Calculated properties

beta-MoSi2 in P6222, +0.8% uniaxial strain along [1-100] by DFT (PBEsol) (remark: without LO-TO splitting) -> highest phonon wavenumber at q = 0 (without LO–TO splitting) 416 cm⁻¹; vs measured: unstrained MoSi2 (I4/mmm): highest zone-centre phonon 440 cm⁻¹ (Raman scattering)
Hf$_2$Nb$_5$N$_7$ in C2/m, monoclinic by PET-OMAD-S (machine-learned potential) (remark: without LO-TO splitting) -> highest phonon wavenumber at q = 0 (without LO–TO splitting) 620 cm⁻¹
HfZrGe2O8 in I-4 by SevenNet-l3i5+D3(BJ) (machine-learned potential) (remark: without LO-TO splitting) -> highest phonon wavenumber at q = 0 (without LO–TO splitting) 762 cm⁻¹
KLiAu2S2 in Amm2, -0.8% biaxial strain in the (001) plane by PET-MAD-S 1.6+D3(BJ) (machine-learned potential) (remark: without LO-TO splitting) -> highest phonon wavenumber at q = 0 (without LO–TO splitting) 339 cm⁻¹